Calculated properties

* SnSi₂Ge₃ [Cc]: PET-MAD-S 1.6 (machine-learned potential) incompressibility 68 GPa
* Ga2PAs [P-4m2], on the lattice of Al2PAs: PET-MAD-S 1.6 (machine-learned potential) incompressibility 67 GPa
* PbGeCO [P3m1]: MACE-MPA-0+D3(BJ) (machine-learned potential) incompressibility 100 GPa
* B4 magnesium monosulfide, started as wurtzite: PBEsol incompressibility 58 GPa [lab value: MgS (Fm-3m): bulk modulus = 78.9 GPa (powder, high-pressure equation of state)]
* ordered HgS₀.₂₅Se₀.₇₅ [P3m1]: PET-OMat-S (machine-learned potential) incompressibility 43 GPa
* tetragonal palladous oxide: PET-OMat-S (machine-learned potential) incompressibility 158 GPa
* InGaAlP3 [Cm]: GFN1-xTB (tight binding) incompressibility 72 GPa
* ScTiN2 [Pmmn]: PET-MAD-S 1.6 (machine-learned potential) incompressibility 238 GPa
* open-framework elemental silicon (Si24): SCC-DFTB (tight binding) incompressibility 85 GPa [lab value: bulk modulus = 91 GPa (powder, synchrotron X-ray diffraction in a diamond anvil cell)]
* PdAl₂ [Fm3̄m]: PBE incompressibility 110 GPa
* elemental antimony [Pm3̄m]: MACE-MPA-0 (machine-learned potential) incompressibility 47 GPa [lab value: Sb (R-3m): bulk modulus = 36.9 GPa (piston displacement)]
* Mg2TiHfO6 [R3]: MACE-MPA-0 (machine-learned potential) incompressibility 150 GPa
* InAlAsP [Pmm2], on the lattice of InGaAsP: PBEsol incompressibility 71 GPa
* CrTiCN [Cm]: PET-OMat-S (machine-learned potential) incompressibility 221 GPa
* Ge₃S₂Se [P3̄m1]: PBEsol incompressibility 71 GPa
* Au₂Cu₂SnSb [I4mm]: PET-OMat-S (machine-learned potential) incompressibility 89 GPa
* FePtPd [P3m1]: EAM (force field) (remark: not the ground state) incompressibility 212 GPa
* KYF₂I₂ [R3m]: SevenNet-l3i5+D3(BJ) (machine-learned potential) incompressibility 30 GPa
* fcc palladium: PBEsol incompressibility 206 GPa [lab value: bulk modulus = 193.1 GPa (fcc, 298 K, derived from single-crystal elastic constants)]
* ordered In₀.₇₅Ga₀.₂₅S [P3m1], on the lattice of In3GaSe4: PBE+D3(BJ) incompressibility 12 GPa
* Mn3Cu3SbP2 [P-6]: MACE-MPA-0 (machine-learned potential) (remark: not the ground state) incompressibility 69 GPa
* CdTiH₃F₃ [Pmmm]: SevenNet-l3i5 (machine-learned potential) (remark: doubtful: it relaxed to a cell whose proportions differ from the given one's by over 8%) incompressibility 28 GPa
* NaLiTa2O6 [Fm-3m], at 2.5 GPa: PET-OMat-S (machine-learned potential) incompressibility 206 GPa
* Cr₅P₄I₄ [P3m1]: SevenNet-l3i5 (machine-learned potential) incompressibility 40 GPa
* Cd₅MgS₃Se₃ [P3m1]: MACE-MPA-0 (machine-learned potential) incompressibility 45 GPa
* Heusler MnPd₂Sb [Fm3̄m]: r2SCAN incompressibility 131 GPa
* In₂NP [P4̄m2]: PBEsol incompressibility 91 GPa
* cuprite (red copper oxide): revPBE (remark: doubtful) incompressibility 74 GPa [lab value: bulk modulus = 111.96 GPa (Cu2O type, adiabatic, Hill average from single-crystal elastic constants, ultrasonic pulse)]
* ordered Nb₀.₂₅Ta₀.₇₅ [P2/m]: PET-OMAD-S (machine-learned potential) incompressibility 169 GPa
* Ga3As2Sb [I-4m2]: PET-MAD-S 1.6 (machine-learned potential) incompressibility 58 GPa
* AgCuPt [P3m1]: EAM (force field) incompressibility 147 GPa
* Al₃P₂As [P3m1]: PET-OMAD-S (machine-learned potential) incompressibility 78 GPa